Computed values

Task: estimate the r2SCAN+D3(BJ)-ATM result for orthorhombic Rb4HCl3 in Cmmm, #65.
Answer: calculated minimum vertical band gap 4.309 eV

Q: What does SG4 give for cubic Rb2CsP in Fm-3m, #225 (on the lattice of CsRb2As)?
A: The calculated minimum vertical band gap is 0.875 eV.

Task: estimate the HISS result for hexagonal lithium niobite (LiNbO2) in P63/mmc, #194.
Answer: calculated minimum vertical band gap 2.749 eV

Q: What does mBJ give for tetragonal PbZrO4 in I41/a, #88?
A: The calculated minimum vertical band gap is 2.702 eV.

Q: What does HSE06+D3(BJ) give for stibnite diantimony trisulfide in Pnma, #62 (+4.5% biaxial strain in the (001) plane, other dimensions held)?
A: The calculated minimum vertical band gap is 1.800 eV.
In experiments on unstrained Sb2S3 (Pnma), the smallest direct gap is 1.72 eV (single crystal, direct, optical absorption).

Q: What does HSE give for triclinic ZrNa2Cs2S3Se in P1, #1?
A: The calculated minimum vertical band gap is 4.030 eV.

Task: estimate the HSE06+D3(BJ) result for skippenite (Bi2Se2Te) in R-3m (-1.5% biaxial strain in the (0001) plane).
Answer: calculated minimum vertical band gap 1.083 eV, strain energy 3.583 meV/atom and half-trace of the in-plane stress tensor (compression negative) -1.345 GPa
When unstrained Bi2Se2Te (alloy, R-3m) is measured, the band gap is 0.25 eV (ARPES at 10-80 K).

Q: What does r²SCAN give for rhombohedral Ag2GeCdCl6 in R3, #146?
A: The calculated minimum vertical band gap is 3.074 eV.

Task: estimate the HSE result for Ag2MgGeS2Se2 in Fmm2.
Answer: calculated minimum vertical band gap 1.474 eV

Task: estimate the r2SCAN+SOC result for hexagonal lanthanum indium oxide (LaInO3) in P63/mmc, #194 (-1% uniaxial strain along [11-20]).
Answer: calculated minimum vertical band gap 2.951 eV

Q: What does HSE give for cubic Li6PO5Br in F-43m, #216?
A: The calculated minimum vertical band gap is 7.101 eV.

Task: estimate the GGA-PBEsol result for tetragonal GaK4Br5 in I4, #79 (+3% biaxial strain in the (001) plane).
Answer: calculated minimum vertical band gap 3.371 eV

Task: estimate the LC-ωPBE result for Sr2ScSbO6 in R-3.
Answer: calculated minimum vertical band gap 11.74 eV, elastic stiffness coefficient c11 179.3 GPa, elastic stiffness coefficient c12 244.6 GPa, elastic stiffness coefficient c13 95.75 GPa, elastic stiffness coefficient c33 284.2 GPa and elastic stiffness coefficient c44 -61.06 GPa

Task: estimate the HSE result for Zn2SiO4 in I-42d (at 6 GPa).
Answer: calculated minimum vertical band gap 4.982 eV
In the lab, Zn2SiO4 (willemite, R-3) at ambient pressure shows a band gap of 5.4 eV.

Q: What does RS-DDH give for rhombohedral BaSbO3 in R3, #146?
A: The calculated minimum vertical band gap is 4.330 eV.
When BaSbO3 (breathing-distorted cubic perovskite, Fm-3m) is measured, the smallest direct gap is 2.54 eV (powder, 300 K, diffuse reflectance spectroscopy).

Task: estimate the TASK result for tetragonal magnesium boronitride (Mg3BN3) in P4/mmm, #123.
Answer: calculated minimum vertical band gap 1.620 eV

Q: What does WC give for CdHgZn2Se4 in P3m1 (at 2 GPa) (remark: doubtful: the gap is so narrow that the bands may be crossed or inverted)?
A: The calculated minimum vertical band gap is 0.079 eV.

Q: What does r2SCAN-L give for SnSi3 in C2/m?
A: The calculated minimum vertical band gap is 0.371 eV.

Q: What does sX-LDA give for HfZrPtSe6 in P3m1 (-1% biaxial strain in the (0001) plane) (remark: doubtful: the gap is so narrow that the bands may be crossed or inverted)?
A: The calculated minimum vertical band gap is 1.135 eV.

Task: estimate the evGW0@r2SCAN result for trigonal Sn3SeS5 in P3m1, #156.
Answer: calculated minimum vertical band gap 2.392 eV

Q: What does WC give for Mg2PbS3 in P-3m1 (+1% biaxial strain in the (0001) plane)?
A: The calculated minimum vertical band gap is 1.690 eV.

Q: What does HISS give for B1 yttrium(III) nitride (+3% uniaxial strain along [001], other dimensions held)?
A: The calculated minimum vertical band gap is 2.139 eV, the strain energy is 12.58 meV/atom and the axial stress under uniaxial loading (tensile positive) is 8.719 GPa.
When unstrained YN (Fm-3m) is measured, the smallest direct gap is 1.45 eV (powder, optical absorption edge).

Task: estimate the AK13 result for trigonal PtSnS4 in P-3m1, #164 (at 0.5 GPa).
Answer: calculated minimum vertical band gap 1.984 eV

Task: estimate the B1WC result for tetragonal SnCa3Te4 in I-42m, #121.
Answer: calculated minimum vertical band gap 2.299 eV